We ran DFT (r2SCAN) on a (1 1 0)-oriented surface of orthorhombic bismuth orthoniobate (Cmc21) (11.3 Å film) and found that its E_surf is 0.53 J/m^2.
We ran DFT (LDA) on the (11-20) surface of GaBNP (P3m1) (7.9 Å film) (remark: doubtful: it includes the strain energy of another functional's geometry) and found that its E_surf is 1.28 J/m^2.
When orthorhombic Mg5RhIn2 (Amm2) is calculated with DFT (r2SCAN), the cell volume per atom is 19.4 Å³/atom.
When a two-dimensional structure of monoclinic TaSn2S4Se2 (C2/m) (2 layers) is calculated with r²SCAN+D3(BJ), the ⟨d_NN⟩ is 2.535 Å, the thickness excluding van der Waals radii is 9.136 Å and the mean interlayer spacing ⟨d⟩ is 5.992 Å.
We ran SOGGA on neutral Sn on the Se site in monoclinic Cu2SnS2Se (Cm) (36-atom cell, from the pure elements) and found that its defect formation energy is 0.81 eV.
We ran HSEsol on a (10-10)-oriented surface of hexagonal Mg2Tl (P-62m) (7.0 Å film) (remark: doubtful: it includes the strain energy of another functional's geometry) and found that its E_surf is 0.69 J/m^2.
When the neutral Zr vacancy in hexagonal ZrNi3Ge2 (P63/mmc) (36-atom cell, from the pure elements) is calculated with DFT-PBEsol, the defect formation energy is 3.55 eV.
When the neutral As vacancy (site 5 of 5) in orthorhombic In4Ga2PAs5 (Pmm2) (24-atom cell, from the pure elements) is calculated with hybrid DFT (HSE06) (remark: doubtful: it includes the strain energy of another functional's geometry), the defect formation energy is 2.83 eV.
We ran hybrid DFT (HSE06) on monoclinic Hf2Nb4C3 (C2/m) and found that its cell volume per atom is 14.6 Å³/atom.
We ran optB86b-vdW on ilmenite-type calcium tin oxide and found that its computed width of the largest electronic gap close to E_F is 3.184 eV and its computed energy gap between occupied and unoccupied states is 3.184 eV. Experimentally, it has a band gap of 4.4 eV (powder, optical absorption).
We ran DFT-PBEsol on Pt4AlGa (Pmc21) and found that its density of states within about 0.4 eV of the Fermi energy is 0.407 states/eV per atom.
When a (10-10)-oriented surface of hexagonal Mg6La2Ge3 (P-62m) (14.2 Å film) is calculated with DFT-PBEsol, the E_surf is 1.01 J/m^2.